DFT results

compound & space group & system & theory & result & observed \\
\hline
C36 ZrFe$_2$ & P6$_3$/mmc, hexagonal & - & r2SCAN & average volume per atom 15.0 A^3/atom & ZrFe2 (Fd-3m): volume 14.83 Å³/atom (diffraction) \\
TmCu2Si2 & I4/mmm & - & r2SCAN & average volume per atom 15.2 A^3/atom & - \\
TlSr$_8$Cu$_{15}$O$_{16}$ & C2/m, monoclinic & - & HSE06 & calculated band-gap energy (incl. SOC) 2.21 eV; mass density 5.60 g cm⁻³; energy relative to the most stable decomposition products 37 meV per atom & - \\
YCuTe$_2$ & P2/m, monoclinic & (1 0 0) face & band alignment (HSE06, as a correction to r2SCAN+rVV10) & minimum band offset relative to silicon (HSE06) -0.23 eV; HSE06 valence band offset E$_v$(Si) − E$_v$(material) for the most stable surface -0.21 eV; HSE06 conduction band offset at the most stable surface relative to Si -0.23 eV & - \\